## La2O5Ti in P2_1/c
DFT-HSE06 results
volume: 15.6 Å³ per atom
lab value: La2O5Ti (Pnma): volume = 15.46 Å³/atom (293 K, diffraction)

## Cu24Dy4Na3O32Pd in Cm
r2SCAN+U results
volume: 10.8 Å³ per atom

## SiTe2 in Fdd2
r2SCAN+rVV10 results
volume: 35.4 Å³ per atom

## Ra21Hg14Sb4 in Fmmm
r2SCAN+rVV10 results
volume: 41.3 Å³ per atom

## Au9C16PdPt2Ta8Ti12 in P-3m1
DFT-r2SCAN results
volume: 12.9 Å³ per atom

## Sc2Mo3O12 in P2/c
DFT-r2SCAN results
volume: 12.1 Å³ per atom

## Al2CoGa in Cmcm
DFT-r2SCAN results
volume: 13.8 Å³ per atom

## O8PtV2Zn in C2/m
r2SCAN+U results
volume: 12.2 Å³ per atom

## IrK7O24Ta7Y in P1
r2SCANh results
volume: 12.6 Å³ per atom

## CoMn3O7Zn3 in P6_3
DFT-r2SCAN results
volume: 12.3 Å³ per atom

## O5TaV in Pnma
r2SCAN+rVV10 results
volume: 16.3 Å³ per atom
lab value: volume = 16.19 Å³/atom (diffraction)

## Au2Y in I4/mmm
r2SCAN+rVV10 results
volume: 20.5 Å³ per atom

## AlCo4Mn3 in I4/mmm
DFT-r2SCAN results
volume: 11.4 Å³ per atom

## Ho2Ge2O7 in C2/m
DFT-r2SCAN results
volume: 13.9 Å³ per atom

## NbCl3 in Amm2
r2SCAN+rVV10 results
volume: 25.0 Å³ per atom

## BaNiO3 in R-3m
r2SCAN+U results
volume: 13.0 Å³ per atom
lab value: BaNiO3 (P63mc): volume = 13.20 Å³/atom (diffraction)

## Ba4Hf3O8(O2)2 in C2/m
r2SCAN+rVV10 results
volume: 14.9 Å³ per atom

## NbSb in P6_3/mmc
DFT-r2SCAN results
volume: 21.2 Å³ per atom

## LuPtSn in F-43m
DFT-r2SCAN results
volume: 23.1 Å³ per atom

## Zn15Sn16GeAs8P24 in P1
r2SCANh results
volume: 23.3 Å³ per atom

## Y5Zr3N8 in R-3m
DFT-r2SCAN results
volume: 13.5 Å³ per atom

## Al11Ti4Zn in P4mm
DFT-r2SCAN results
volume: 15.5 Å³ per atom

## CuO24Sc15 in R-3
DFT-r2SCAN results
volume: 11.8 Å³ per atom

## Hg2MgS4Zn in I-42m
r2SCAN+rVV10 results
volume: 23.1 Å³ per atom